## orthorhombic Cd1 Cl2 (001) (space group Pnnm), 9.7 Å film
DFT-HSE06 results
calculated smallest direct gap: 3.694 eV
expt.: bulk Cd1 Cl2 (R-3m): band gap = 6.4 eV (single crystal, near-normal-incidence reflectance)

## monoclinic As5 Ga3 In2 (010) (space group Cm), 4.1 Å film
DFT-PBEsol results
calculated smallest direct gap: 1.634 eV
expt.: Ga0.6In0.4As (alloy, F-43m): band gap = 0.9 eV (polycrystal, direct, n-type, extrapolated to 0 K, optical absorption)

## monoclinic Hf1 S1 Se1 (space group P2_1/m)
rSCAN results
calculated smallest direct gap: 1.217 eV

## 3R-LaCuO2 (11-20), 5.7 Å film
DFT-PBE results
calculated smallest direct gap: 1.763 eV